DFT results

| compound | symmetry | method | remark | formation energy [eV per atom] | measured |
|---|---|---|---|---|---|
| tetragonal Ge3C | #115 | LAK | - | 0.58 | - |
| trigonal SrCd2PSb | #156 | LDA | - | -0.54 | - |
| tetragonal SiMoTa2O8 | #115 | PBE | - | -2.03 | - |
| cubic ZrSiO4 (zirconium(IV) silicate) | #216 | r2SCAN+D3(BJ)-ATM | - | -3.18 | ZrSiO4 (I41/amd): formation enthalpy -2024 kJ/mol (298 K, NIST-JANAF thermochemical tables) |
| Cd6S5Se | P-3m1 | r2SCAN | doubtful: it includes the strain energy of another functional's geometry | -0.72 | - |
| orthorhombic KYZr2O6 | #38 | PBE | - | -3.12 | - |
| In2Ga | P-62m | r2SCAN | - | 0.08 | - |
| Er6Ni7Al16 | Fm-3m | PBE | - | -0.58 | - |
| tetragonal Hf2Zr3S10 | #139 | PBEsol | - | -1.32 | - |
| orthorhombic Sn3Pb3Si2 | #25 | PET-OMat-S (machine-learned potential) | - | 0.25 | - |
| tetragonal Ti2Sn3O10 | #113 | r2SCAN | - | -2.43 | - |
| Zn3Sb2O8 | C2/c | MACE-MPA-0 (machine-learned potential) | - | -1.42 | - |
| trigonal Cd2SeTe | #156 | WC | - | -0.44 | - |
| hexagonal indium mononitride | - | WC | doubtful: it includes the strain energy of another functional's geometry | -0.15 | formation enthalpy -4.8 kcal/mol (298 K) |
| Ni3CuAl2 | P-6m2 | AM05 | - | -0.41 | - |
| cubic PbCaNbSnO6 | #216 | rSCAN | doubtful: it includes the strain energy of another functional's geometry | -2.20 | - |